Computed values

BaSrBiF (space group P4/nmm) by DFT (LDA) => calculated lowest direct bandgap 0.664 eV
BaSrBiVO6 (space group R3) by LC-ωPBE => calculated lowest direct bandgap 8.239 eV
ZrPt₂S₅Se (space group No. 156) by HSE06+D3(BJ) (remark: doubtful: the gap is so narrow that the bands may be crossed or inverted) => calculated lowest direct bandgap 0.992 eV
LaYMo2N6 (space group Pm) by SCAN => calculated lowest direct bandgap 1.536 eV
Ag₄Zn₂Si₂Se₃S₅ (space group No. 1), +3% uniaxial strain along [100] by DFT-HSE06 => calculated lowest direct bandgap 2.548 eV
Mg₃CdTe₄ (magnesium cadmium telluride) (space group No. 215), at 4 GPa by r2SCAN+D3(BJ) => calculated lowest direct bandgap 2.657 eV; vs observed: Mg3CdTe4 (alloy, F-43m): band gap 2.8 eV (film)
Na₂LiRhCl₆ (sodium lithium rhodium chloride) (space group No. 146) by mBEEF => calculated lowest direct bandgap 2.684 eV
Zr2SnS5Se (space group P3m1) by TASK => calculated lowest direct bandgap 1.769 eV
MgY₂GeO₆ (space group No. 148) by DFT-HSE06 => calculated lowest direct bandgap 6.747 eV
K3RbIn2Sb2 (space group Pm) by HISS => calculated lowest direct bandgap 0.903 eV
Al₂SSe₂ (space group No. 9), -1% biaxial strain in the (010) plane by DFT-HSE06 => calculated lowest direct bandgap 3.617 eV
CaZn₃S₂Se₂ (space group No. 38) by DFT-PBEsol => calculated lowest direct bandgap 1.087 eV
Fr2K2OBr2 (space group I4/mmm) by PBE0-1/3 => calculated lowest direct bandgap 3.547 eV
TlBiF₄ (thallium bismuth fluoride) (space group No. 123) by DFT (LDA) => calculated lowest direct bandgap 3.761 eV
Al2PAs (space group P-4m2), at 2 GPa by AM05 => calculated lowest direct bandgap 1.353 eV
NaTlIn₂Cl₄ (sodium thallium indium chloride) (space group No. 10) by GW (G0W0@HSE06) => calculated lowest direct bandgap 2.930 eV
CuAu-ordered GaAlN2 (space group P-4m2), at 4 GPa by DFT-r2SCAN => calculated lowest direct bandgap 3.507 eV
In₃AlAs₄ (indium aluminum arsenide) (space group No. 160) by HISS => calculated lowest direct bandgap 1.246 eV
BaZnO₂ (barium zinc oxide) (space group No. 152), -1.2% uniaxial strain along [0001] by r2SCAN+SOC => calculated lowest direct bandgap 2.913 eV
InSbF₆ (space group No. 12), +2.25% shear strain between [100] and [010] by DD-RSH-CAM+SOC (remark: doubtful: the cells may differ in a second way, such as a distortion that only some of them made, so their differences needn't come from the stated change) => calculated lowest direct bandgap 7.079 eV
Mg₂Cd₃Te₅ (magnesium cadmium telluride) (space group No. 160), -2% biaxial strain in the (10-10) plane by DFT-r2SCAN => calculated lowest direct bandgap 1.631 eV; vs observed: Cd0.6Mg0.4Te (alloy, F-43m): band gap 2.35 eV (film, 5 K)
InGa₃Al₃P₇ (indium gallium aluminum phosphide) (space group No. 160), on the lattice of InGa3Al3As7 by DFT-HSE06 => calculated lowest direct bandgap 1.545 eV
ZrS₃ (zirconium sulfide) (space group No. 11), +2% uniaxial strain along [100] by LDA (VWN) => calculated lowest direct bandgap 1.007 eV; vs observed: unstrained ZrS3 (ZrSe3 type, P21/m): smallest direct gap 2.57 eV (single crystal, E perpendicular to b, optical absorption)
RbB₂NbO₆ (space group No. 148) by DFT-PBEsol => calculated lowest direct bandgap 2.358 eV
HfNb₂WO₁₀ (hafnium niobium tungsten oxide) (space group No. 99) by DFT-HSE06 => calculated lowest direct bandgap 3.177 eV
CsBr₂ (cesium bromide) (space group No. 12) by PBE0 => calculated lowest direct bandgap 3.949 eV
WN2 (space group P-6m2), -2.4% biaxial strain in the (10-10) plane by DFT-PBEsol => calculated lowest direct bandgap 1.641 eV
BeHgZn₂S₄ (beryllium mercury zinc sulfide) (space group No. 160), +0.75% uniaxial strain along [1-100] by DFT-HSE06 => calculated lowest direct bandgap 2.022 eV
Na₂O (sodium oxide) (space group No. 136) by ωB97X => calculated lowest direct bandgap 7.017 eV
SrSe₃ (strontium selenide) (space group No. 113), on the lattice of SrS3 by evGW0@r2SCAN => calculated lowest direct bandgap 2.332 eV
KNaAg₂C₄N₄ (space group No. 10) by AM05 => calculated lowest direct bandgap 3.372 eV
Ga₃NP₂ (space group No. 44), +1.6% biaxial strain in the (001) plane by DFT-HSE06 => calculated lowest direct bandgap 1.225 eV